Computed values

* monoclinic Fe3Ga4 (C2/m): r²SCAN volume 14 Å³/atom [expt.: volume = 13.88 Å³/atom (diffraction)]
* triclinic CuNbO3F (P-1): HSE computed band gap 3.7 eV
* Fe5B3 (I4/mcm), (211) surface: r²SCAN surface energy 2.9 J/m2
* CuFeO3 (R-3): HSE volume 10 Å³/atom
* orthorhombic Na2UO4 (Pccn): HSE computed least direct gap 4.03 eV, computed band gap with spin-orbit coupling 3.37 eV
* orthorhombic AuSc3O6 (Pbca): r²SCAN volume 12 Å³/atom
* monoclinic Li3SrPd (P2_1/m), (100) surface plane: r²SCAN work function 2.6 eV
* tetragonal Nb8Mn (I4/mmm): r²SCAN magnetic moment 0.2 μB/atom
* tetragonal CaCu2O4 (I4_1/a): r2SCAN+rVV10 bulk modulus 137 GPa
* Sm2MnTiO6 (P21/c): HSE (remark: 4f levels left out) computed least direct gap 2.88 eV
* Li7W5O16 (P1): r2SCAN+U+rVV10 formation energy -2.2 eV/atom
* rhombohedral LiAsTeO6 (R3): r²SCAN bulk modulus 151 GPa